[HSE06] CrVO4-type indium phosphate: calculated direct gap Eg^dir = 4.75 eV, calculated Eg (with SOC) = 4.46 eV [experiment: band gap = 3.8 eV]
[HSE06] orthorhombic Ti2CaSrO6 (Cmcm): calculated direct gap Eg^dir = 3.62 eV, calculated Eg (with SOC) = 3.59 eV
[HSE06] triclinic Ru2Ca3O9 (P-1): calculated direct gap Eg^dir = 1.81 eV, calculated Eg (with SOC) = 1.72 eV
[HSE06] Mg(SCN)2 (C2/m): calculated direct gap Eg^dir = 5.59 eV
[HSE06] tetragonal In2Zn5Te8 (I-4m2): calculated direct gap Eg^dir = 1.49 eV, calculated Eg (with SOC) = 1.23 eV, theoretical density = 5.55 g cm⁻³, E_hull (compound itself excluded from the hull) = 11 meV per atom
[HSE06] rhombohedral Ge5Te6 (R-3): calculated direct gap Eg^dir = 0.99 eV
[HSE06] orthorhombic TiSc2O5 (Cmc21): calculated direct gap Eg^dir = 5.03 eV
[HSE06] orthorhombic CaAl4O7 (calcium dialuminate) (Pnma): calculated direct gap Eg^dir = 5.77 eV
[HSE06] triclinic SnCdGeAsP (P1): calculated direct gap Eg^dir = 0.56 eV
[r2SCAN+rVV10] InAsO3 (Pnma): calculated direct gap Eg^dir = 2.75 eV
[HSE06] BiGa2S4 (P4/nnc): calculated direct gap Eg^dir = 3.44 eV
[HSE06] cubic CdMg3S4 (P-43m): calculated direct gap Eg^dir = 3.77 eV, calculated Eg (with SOC) = 3.74 eV, theoretical density = 2.79 g cm⁻³, E_hull (compound itself excluded from the hull) = 17 meV per atom
[HSE06] orthorhombic Ca3SiO (Pnma): calculated direct gap Eg^dir = 0.61 eV [experiment: band gap = 0.87 eV (powder, diffuse reflectance)]
[HSEsol] layered hexagonal MoMgN2: calculated direct gap Eg^dir = 2.45 eV, theoretical density = 6.58 g cm⁻³, E_hull (compound itself excluded from the hull) = -275 meV per atom
[HSE06] monoclinic SnHgAg2Se3S (Cm): calculated direct gap Eg^dir = 0.60 eV
[HSE06] cubic Cs2ReCl6 (cesium hexachlororhenate) (Fm-3m): calculated direct gap Eg^dir = 3.09 eV
[HSE06] orthorhombic TiAlLiO4 (Imma): calculated direct gap Eg^dir = 4.34 eV
[HSE06] orthorhombic Cd4TeS3 (Pmn21): calculated direct gap Eg^dir = 1.93 eV
[HSE06] orthorhombic Hf4SrN6 (Cmcm): calculated direct gap Eg^dir = 1.35 eV
[HSE06] monoclinic GeSiSe3 (P21/c): calculated direct gap Eg^dir = 2.48 eV
[HSE06] monoclinic Zn2AgF5 (C2/m): calculated direct gap Eg^dir = 3.36 eV
[HSE06] orthorhombic Al2GaP3 (Imm2): calculated direct gap Eg^dir = 2.60 eV, calculated Eg (with SOC) = 2.25 eV, theoretical density = 2.93 g cm⁻³, E_hull (compound itself excluded from the hull) = 3 meV per atom
[HSE06] rhombohedral In2Zn2O5 (R3m): calculated direct gap Eg^dir = 2.46 eV
[r2SCAN] AlSiCN (P3m1): calculated direct gap Eg^dir = 4.82 eV
[HSE06] zinc-blende ZnPo: calculated direct gap Eg^dir = 0.47 eV
[r2SCAN] orthorhombic SrZnO2 (strontium zinc oxide) (Pnma): calculated direct gap Eg^dir = 2.78 eV [experiment: SrZnO2 (Pnma): band gap = 3.95 eV (nanostructure, optical absorption edge)]
[HSE06] Pb3GeO5 (P21): calculated direct gap Eg^dir = 3.41 eV, calculated Eg (with SOC) = 3.14 eV
[HSE06] rhombohedral AlCdSbSe (R3m): calculated direct gap Eg^dir = 1.03 eV, theoretical density = 4.85 g cm⁻³
[HSE06] monoclinic CuRb3O2 (P21/c): calculated direct gap Eg^dir = 3.00 eV, calculated Eg (with SOC) = 3.00 eV, theoretical density = 4.06 g cm⁻³, E_hull (compound itself excluded from the hull) = -75 meV per atom
[HSE06] tetragonal Be2TeS (I-42d): calculated direct gap Eg^dir = 2.97 eV, calculated Eg (with SOC) = 2.83 eV, theoretical density = 4.11 g cm⁻³, E_hull (compound itself excluded from the hull) = 70 meV per atom
[HSE06] tetragonal SnZnCuAgTe4 (I-4): calculated direct gap Eg^dir = 0.41 eV
[r2SCAN] monoclinic SnCdCu2SeS3 (Cm): calculated direct gap Eg^dir = 0.22 eV